DFT results

Within r²SCAN, the (11-20) surface plane of AlO3Y (R-3c, No. 167) (d_slab = 10.6 Å) is found to have a calculated band gap of 4.76 eV.
Experimentally, bulk BiGeSbTe4 (trigonal, R-3m) has a band gap of 0.2 eV. An ultrathin sheet of BiGeSbTe4 (R3m, No. 160) (layer count 1) was studied in r²SCAN, where its calculated band gap equals 0.56 eV.
Measurements on GaSe (P-6m2) find an ionisation energy of 5.4 eV (ultraviolet photoemission in ultrahigh vacuum). An ultrathin sheet of delta-GaSe (P6_3mc, No. 186) (layer count 1) was studied in HSE06@PBE, where its ionization potential equals 6.30 eV.
The (010) surface of TiPtSi (Pnma) (9.4 Å film) was studied in optB88-vdW (remark: doubtful: it includes the strain energy of another functional's geometry), where its surface energy equals 2.45 J/m².
Within DFT-LDA, CdI2-type HfS2 is found to have a calculated smallest direct gap of 1.531 eV.
Sc3Al2InN6 (C2/m) was studied in DFT-LDA, where its energy of mixing from ScInN2 and ScAlN2 in the C2/m structure equals 43.06 meV/atom.
The (11-20) surface plane of AuGeLu (P6_3mc, No. 186) (d_slab = 8.9 Å) was studied in r²SCAN, where its calculated band gap equals 0.00 eV.
The (11-20) surface plane of CuPt-ordered Ga0.5Al0.5As (d_slab = 4.0 Å) was studied in HSE06@PBE, where its calculated smallest direct gap equals 2.557 eV.
The (11-20) surface of Cd3ZnSe4 (P3m1) (10.5 Å film) was studied in GGA-PBEsol, where its surface energy equals 0.28 J/m².
Within DFT-LDA, an ultrathin sheet of PtSe4Sn (C2/m, No. 12) (2 ML) is found to have an electron affinity of 5.04 eV.
Within GGA-PBE, AlIn2N6Sc3 (C2/m, No. 12) is found to have a mean electron mass of 0.57 electron masses.
When B2Ta (P6/mmm) is measured, the work function is 4.09 eV (298 K). Within rSCAN, the (11-20) surface plane of AlB2-type B2Ta (P6/mmm, No. 191) (d_slab = 6.2 Å) is found to have a work function of 4.94 eV.